{"formula": "Al3InO6", "sg": "Pc", "xc": "PBEsol", "unit cell dimension a [Å]": 4.960, "cell length b [Å]": 5.107, "c [Å]": 8.766, "crystal density [g/cc]": 5.264, "avg. NN distance r_NN [Å]": 1.903, "angle β between the conventional lattice vectors a and c [degrees]": 124.0}
{"formula": "ZnCu2", "sg": "I4/mmm", "case": "+1% biaxial strain in the (001) plane", "xc": "PBE", "unit cell dimension a [Å]": 2.968, "c [Å]": 8.665, "crystal density [g/cc]": 8.377, "avg. NN distance r_NN [Å]": 2.539, "d_min(Zn–first shell) [Å]": 2.556, "d_max from Zn to its first coordination shell [Å]": 2.556}
{"formula": "ordered Na₀.₅Li₀.₅Cl₀.₅Br₀.₅", "sg": "R3m, rhombohedral", "xc": "PBE", "unit cell dimension a [Å]": 3.951, "c [Å]": 19.55, "crystal density [g/cc]": 2.738, "avg. NN distance r_NN [Å]": 2.744, "d_min(Na–first shell) [Å]": 2.817, "d_max from Na to its first coordination shell [Å]": 2.955}
{"formula": "In2AlP2Sb", "sg": "Imm2", "case": "-0.75% biaxial strain in the (100) plane", "xc": "PBEsol", "unit cell dimension a [Å]": 4.213, "cell length b [Å]": 4.202, "c [Å]": 17.74, "crystal density [g/cc]": 4.658, "avg. NN distance r_NN [Å]": 2.520, "d_min(In–first shell) [Å]": 2.547}
{"formula": "ordered Mg₀.₂₅Zn₀.₇₅O", "sg": "Pmm2, orthorhombic", "case": "at 20 GPa", "xc": "PBEsol", "unit cell dimension a [Å]": 3.134, "cell length b [Å]": 6.233, "c [Å]": 4.334, "crystal density [g/cc]": 5.580, "avg. NN distance r_NN [Å]": 1.896, "d_min(Mg–first shell) [Å]": 1.883}
{"formula": "ordered In₀.₅Ga₀.₅Se₀.₂₅Te₀.₇₅", "sg": "Pmm2, orthorhombic", "case": "at 3 GPa", "xc": "PBEsol", "unit cell dimension a [Å]": 4.078, "cell length b [Å]": 5.858, "c [Å]": 8.233, "crystal density [g/cc]": 7.015, "avg. NN distance r_NN [Å]": 2.833, "d_min(Ga–first shell) [Å]": 2.748}
{"formula": "Cr₆TiGe₆", "sg": "P6/mmm, hexagonal", "xc": "PBE", "unit cell dimension a [Å]": 5.015, "c [Å]": 8.259}
{"formula": "BiNbTe4", "sg": "P-6m2", "xc": "PBE+D3(BJ)", "unit cell dimension a [Å]": 3.668, "c [Å]": 14.40, "crystal density [g/cc]": 8.040, "avg. NN distance r_NN [Å]": 2.973}
{"formula": "Tm2CoIn8", "sg": "P4/mmm", "xc": "PBE", "unit cell dimension a [Å]": 4.584, "c [Å]": 12.14}
{"formula": "MnGeN2", "sg": "P3m1", "case": "+1% biaxial strain in the (0001) plane", "xc": "PBE", "remark": "not the ground state", "unit cell dimension a [Å]": 3.074, "c [Å]": 5.614, "crystal density [g/cc]": 5.623, "avg. NN distance r_NN [Å]": 1.922, "d_min(N–first shell) [Å]": 1.903, "d_max from N to its first coordination shell [Å]": 2.138, "experimental value": "unstrained MnGeN2 (MgGeN2 type, orthorhombic, Pna21): density = 5.15 g/cm³ (hydrostatic displacement in CCl4)"}
{"formula": "PdCo₃K₂O₆", "sg": "C2/m, monoclinic", "xc": "PBE+U", "unit cell dimension a [Å]": 10.57, "cell length b [Å]": 6.090, "c [Å]": 7.111, "angle β between the conventional lattice vectors a and c [degrees]": 119.6}
{"formula": "PtNiGeSi", "sg": "Pm", "case": "at 2.5 GPa", "xc": "PBEsol", "unit cell dimension a [Å]": 5.426, "cell length b [Å]": 3.475, "c [Å]": 5.836, "crystal density [g/cc]": 10.70, "avg. NN distance r_NN [Å]": 2.345, "d_min(Pt–first shell) [Å]": 2.366}
{"formula": "Cu₅Co₉", "sg": "P3m1, trigonal", "xc": "PBEsol", "unit cell dimension a [Å]": 2.466, "c [Å]": 28.50, "crystal density [g/cc]": 9.383, "avg. NN distance r_NN [Å]": 2.434, "d_min(Cu–first shell) [Å]": 2.466, "d_max from Cu to its first coordination shell [Å]": 2.534}
{"formula": "Ta2O5", "sg": "Cmmm", "case": "+1.5% uniaxial strain along [100]", "xc": "PBE", "unit cell dimension a [Å]": 3.929, "cell length b [Å]": 13.05, "c [Å]": 3.889, "crystal density [g/cc]": 7.363, "avg. NN distance r_NN [Å]": 1.955, "d_min(Ta–first shell) [Å]": 1.915, "experimental value": "unstrained Ta2O5 (α (tetragonal)): density = 8.37 g/cm³ (296 K)"}
{"formula": "ordered SrZr₀.₅Ti₀.₅O₃", "sg": "Amm2, orthorhombic", "xc": "PBE", "unit cell dimension a [Å]": 4.074, "cell length b [Å]": 8.090, "c [Å]": 8.145, "crystal density [g/cc]": 5.077, "avg. NN distance r_NN [Å]": 2.130}
{"formula": "WTaS₄", "case": "2D form, +2.25% uniaxial strain in its plane, at right angles to a shortest lattice vector", "xc": "PBEsol", "unit cell dimension a [Å]": 3.215, "cell length b [Å]": 5.741, "avg. NN distance r_NN [Å]": 2.421, "vertical distance between the top and bottom atoms [Å]": 3.108, "d_min(W–first shell) [Å]": 2.413, "d_max from W to its first coordination shell [Å]": 2.426}
{"formula": "Ge2SeTe", "sg": "R-3m", "xc": "PBEsol", "unit cell dimension a [Å]": 4.053, "c [Å]": 19.78, "crystal density [g/cc]": 6.230, "avg. NN distance r_NN [Å]": 2.832}
{"formula": "AlB2-type YB₂", "case": "-0.75% uniaxial strain along [1-100]", "xc": "PBEsol", "unit cell dimension a [Å]": 3.254, "c [Å]": 3.824, "crystal density [g/cc]": 5.213, "avg. NN distance r_NN [Å]": 2.141, "d_min(B–first shell) [Å]": 1.871, "d_max from B to its first coordination shell [Å]": 1.888, "experimental value": "unstrained YB2 (AlB2 type, P6/mmm): a = 3.298 Å, density = 5.07 g/cm³ (X-ray density)"}
{"formula": "Ruddlesden–Popper Nb₂SrLi₂O₇", "sg": "I4/mmm, tetragonal", "xc": "PBEsol", "unit cell dimension a [Å]": 3.947, "c [Å]": 17.99, "crystal density [g/cc]": 4.732, "avg. NN distance r_NN [Å]": 2.026, "d_min(Sr–first shell) [Å]": 2.734, "d_max from Sr to its first coordination shell [Å]": 2.791, "experimental value": "a = 3.958, c = 18.011 Å (diffraction)"}
{"formula": "ZnPtNbY", "sg": "Pm, monoclinic", "xc": "PBE", "unit cell dimension a [Å]": 3.413, "cell length b [Å]": 4.457, "c [Å]": 5.247, "crystal density [g/cc]": 9.394, "avg. NN distance r_NN [Å]": 2.699, "angle β between the conventional lattice vectors a and c [degrees]": 101.6}
{"formula": "AlYGe", "sg": "Cmcm, orthorhombic", "xc": "PBEsol", "unit cell dimension a [Å]": 4.030, "cell length b [Å]": 10.32, "c [Å]": 5.728, "crystal density [g/cc]": 5.259, "avg. NN distance r_NN [Å]": 2.771, "experimental value": "a = 4.05, b = 10.44, c = 5.765 Å (diffraction, on the paper's own axes)"}
{"formula": "ordered Sn₀.₅Si₁.₅GeC", "sg": "P3m1, trigonal", "xc": "rev-vdW-DF2", "unit cell dimension a [Å]": 3.089, "c [Å]": 31.03, "crystal density [g/cc]": 4.821, "avg. NN distance r_NN [Å]": 2.211}
{"formula": "AlGaNP", "sg": "Pmm2, orthorhombic", "case": "-0.5% uniaxial strain along [100]", "xc": "PBE", "unit cell dimension a [Å]": 3.492, "cell length b [Å]": 3.573, "c [Å]": 4.962, "crystal density [g/cc]": 3.800, "avg. NN distance r_NN [Å]": 2.081, "d_min(N–first shell) [Å]": 1.971}
{"formula": "ordered Ta₀.₅Nb₀.₅Ni₃", "sg": "Pmm2, orthorhombic", "case": "-0.75% biaxial strain in the (100) plane", "xc": "PBE", "unit cell dimension a [Å]": 4.277, "cell length b [Å]": 5.075, "c [Å]": 4.518, "crystal density [g/cc]": 10.60, "avg. NN distance r_NN [Å]": 2.516, "d_min(Ta–first shell) [Å]": 2.541}